Within rev-vdW-DF2, L12 LaSn3 (No. 221) is found to have a bulk modulus B of 53 GPa. In the lab, it shows a bulk modulus of 51.5 GPa (295 K, from elastic constants of the neutron phonon dispersion).
K4PbP2 (R-3m) was studied in DFT-PBEsol, where its bulk modulus B equals 16 GPa.
RuRhNi (No. 107) was studied in PET-OMat-S (machine-learned potential), where its bulk modulus B equals 241 GPa.
YSc2N3 (No. 71) was studied in DFT-PBEsol, where its bulk modulus B equals 194 GPa.
Within SevenNet-l3i5 (machine-learned potential), HfTi2SiO8 (No. 47) is found to have a bulk modulus B of 227 GPa.
cubic GaN was studied in PET-OMat-S (machine-learned potential), where its bulk modulus B equals 165 GPa. In the lab, GaN (wurtzite, P63mc) shows a bulk modulus of 207 GPa (single crystal, X-ray diffraction).
TiSSe (No. 156) (lattice parameters set to HfSSe values) was studied in optB88-vdW, where its bulk modulus B equals 19 GPa.
wurtzite AlAs (P63mc) was studied in MACE-MPA-0 (machine-learned potential), where its bulk modulus B equals 86 GPa. Experimentally, AlAs (zincblende, F-43m) has a bulk modulus of 77.9 GPa.
TiSn4S8Se2 (No. 156) was studied in PET-MAD-S 1.6+D3(BJ) (machine-learned potential), where its bulk modulus B equals 38 GPa.
Within PET-OMAD-S (machine-learned potential), CdAl2Se2Te2 (No. 1) is found to have a bulk modulus B of 34 GPa.
ordered ZnS0.5Te0.5 (No. 160) was studied in MACE-MPA-0 (machine-learned potential), where its bulk modulus B equals 49 GPa.
Zr2CrSi6 (No. 21) was studied in PET-OMat-S (machine-learned potential), where its bulk modulus B equals 131 GPa.
Within MACE-MPA-0 (machine-learned potential), TiCrAlC (No. 164) (P3m1 ordered phase, 17% dissimilar pairs) is found to have a bulk modulus B of 152 GPa.
W (Im-3m) was studied in DFT-PBEsol, where its bulk modulus B equals 325 GPa. In the lab, it shows a bulk modulus of 310 GPa (bcc, 298 K).
Within SevenNet-0 (machine-learned potential), TaSiC2 (No. 186) (remark: doubtful: it relaxed to a cell whose proportions differ from the given one's by over 8%) is found to have a bulk modulus B of 187 GPa.
Cs2TaNbO6 (No. 25) was studied in SevenNet-l3i5 (machine-learned potential), where its bulk modulus B equals 66 GPa.
W6C5 (No. 12) was studied in PET-OMat-S (machine-learned potential), where its bulk modulus B equals 349 GPa.
Zn6SSe5 (No. 156) was studied in PET-OMat-S (machine-learned potential), where its bulk modulus B equals 57 GPa.
CdHgZnSe3 (No. 44) was studied in DFT-PBEsol, where its bulk modulus B equals 56 GPa.
zinc-blende GaSb was studied in DFT-PBE, where its bulk modulus B equals 45 GPa. When it is measured, the bulk modulus is 57 GPa (zincblende).
Within MACE-MPA-0 (machine-learned potential), BeZnS2 (No. 156) is found to have a bulk modulus B of 79 GPa.
Within DFT-r2SCAN, antiperovskite Ca3SnO (No. 221) is found to have a bulk modulus B of 60 GPa.
Within LAK, Rh (Fm-3m) is found to have a bulk modulus B of 222 GPa. Experimentally, it has a bulk modulus of 251 GPa (powder, 295 K, X-ray diffraction in a diamond anvil cell).
ordered In0.75Ga0.25Sb (No. 25) was studied in MACE-MPA-0 (machine-learned potential), where its bulk modulus B equals 43 GPa.